Q: What does PBEsol, with the gap widened to HSE06's give for chalcopyrite copper aluminum disulfide [I-42d, no. 122] (carriers: electrons)?
A: The high-frequency dielectric constant with the band gap corrected to the HSE06 value is 5.6 and the ε_static (Eg widened to the HSE06 value) is 7.5.

Q: What does r²SCAN give for rhombohedral Bi6 O12 Se1 [R-3, no. 148]?
A: The mean atomic volume is 15 Å3/atom.

Task: estimate the r²SCAN result for orthorhombic Al1 Be1 O6 Sc1 Ti1 [P2_12_12_1, no. 19].
Answer: mean atomic volume 10 Å3/atom

Q: What does r²SCAN+rVV10 give for the (0001) surface of KNaCu6S4 [R-3m] (remark: may be polar)?
A: The surface energy γ is 0.7 J/m².

Q: What does Meep, on r²SCAN give for Li2In2AlGe2As [Imm2] (gap: own, wavelength: 365, period: 100, width: 30, height: 150)?
A: The wire-grid ER (365 nm) is 52.2 dB and the wire grid polariser transmission at 365 nm is 59 %.

Task: estimate the r²SCAN result for BeGaHfN3 [Cc] (remark: without LO-TO splitting).
Answer: highest phonon wavenumber at q = 0 (without LO–TO splitting) 717 1/cm

Q: What does anisotropic Eliashberg theory in r²SCAN give for ZrNb2 [P-3m1] (spin-orbit: if heavy)?
A: The Tc (anisotropic Eliashberg, r2SCAN, any SOC correction included) is 15.5 K.

Q: What does r²SCAN+rVV10 give for stibnite antimony trisulfide [Pnma, no. 62]?
A: The K0 is 29 GPa.
When it is measured, the bulk modulus is 26.9 GPa (pressure-volume equation of state).

Q: What does r²SCAN give for trigonal Al18 N17 Sc1 [P3m1, no. 156]?
A: The magnetization M is 0.0 μ_B/atom.

Q: What does r²SCAN, from the optical spectrum give for orthorhombic P2 S3 Tb5 [Immm, no. 71]?
A: The conduction-electron plasma energy is 5.35 eV.

Q: What does r²SCAN give for a (0 0 1)-oriented surface of orthorhombic Nb3 W1 [Pmma, no. 51]?
A: The WF is 3.7 eV.

Task: estimate the r²SCAN result for orthorhombic Al3 La1 O7 Sr1 [Cmm2, no. 35].
Answer: E_f -3.4 eV per atom

Q: What does r²SCAN give for a (0 0 1)-oriented surface of tetragonal Cr2 Mn1 O6 [P4_2/mnm, no. 136]?
A: The WF is 7.2 eV.

Task: estimate the Boltzmann equation in r²SCAN, with Ga's mass set to 27 result for GaCr(BO3)2 [R-3] (temperature: 300, grain: 20, mass of: Ga, mass: 27.0).
Answer: r²SCAN BTE mode-averaged phonon linewidth normalized by frequency at 300 K with mass substitution on one element 0.64 %, off-diagonal share of the phonon thermal conductivity at 300 K from r2SCAN Boltzmann transport with one atomic species assigned a different mass 1.00 %, Γ_4ph/Γ_total of heat-carrying phonons at 300 K (r2SCAN, BTE, mass of one element changed) 2.9 % and κ-weighted median phonon MFP at 300 K with mass substitution on one element (Boltzmann transport, r2SCAN meta-GGA) 49.2 nm

Task: estimate the r²SCAN result for Mg8Ti4C2O9N [P-3m1].
Answer: hyperbolic bandwidth 0.26 eV, C*ab 33, CIELAB lightness 41, a* value 32, CIE b* -8 and lowest principal plasma energy 0.00 eV

Q: What does r²SCAN give for monoclinic Nb1 O5 Ti4 [C2/m, no. 12]?
A: The magnetization M is 0.0 μ_B/atom.

Q: What does r²SCAN+rVV10 give for CaGd2ThAs4 [R-3m] (temperature: 300)?
A: The 4-phonon to total scattering rate ratio for heat-carrying modes (phonon BTE, r2SCAN, 300 K) is 5.5 % and the mean free path above which phonons carry half of the heat at 300 K (Boltzmann transport, r²SCAN) is 50.8 nm.

Task: estimate the r²SCAN+U+rVV10 result for rhombohedral F6 Ga1 Mo1 [R-3, no. 148] (remark: the magnetic order is undecided).
Answer: magnetization M 0.0 μ_B/atom

Q: What does r²SCAN give for a (0001)-oriented surface of hexagonal Ni2 Sb1 Te2 [P6_3/mmc, no. 194] (nonmagnetic calculation)?
A: The surface energy γ is 0.1 J/m².

Q: What does r²SCAN+U+rVV10 give for rhombohedral Ge1 Ni1 O3 [R-3, no. 148] (temperature: 300)?
A: The four-phonon scattering fraction for heat-carrying modes at 300 K from the Boltzmann transport equation with r2SCAN+U is 2.7 % and the MFP above which phonons contribute half of κL at 300 K from the Boltzmann transport equation with r²SCAN+U is 80.4 nm.

Task: estimate the r²SCAN result for cubic C1 Mg1 N3 Zr3 [Pm-3m, no. 221].
Answer: mean atomic volume 12 Å3/atom

Task: estimate the r²SCAN result for rhombohedral La1 S1 Sb1 Th1 [R3m, no. 160].
Answer: magnetization M 0.0 μ_B/atom

Q: What does HSE06 give for monoclinic O9 Re2 Zn2 [C2/m, no. 12]?
A: The calculated direct band gap is 2.89 eV and the calculated electronic band gap Eg with SOC included is 2.86 eV.

Q: What does Boltzmann equation in r²SCAN give for tetragonal Be1 Ca2 N2 [I4/mmm, no. 139] (temperature: 300)?
A: The directionally averaged lattice contribution to the thermal conductivity at 300 K (DFT, r2SCAN) is 14.5 W/m·K, the smallest principal value of the lattice thermal conductivity tensor at 300 K from the Boltzmann transport equation with r²SCAN is 12.33 W/m·K, the κL,max/κL,min at 300 K (r2SCAN, BTE) is 1.26, the mean fractional phonon linewidth at T = 300 K from r²SCAN Boltzmann transport calculations is 1.22 % and the off-diagonal share of the lattice thermal conductivity at 300 K from r2SCAN Boltzmann transport is 1.22 %.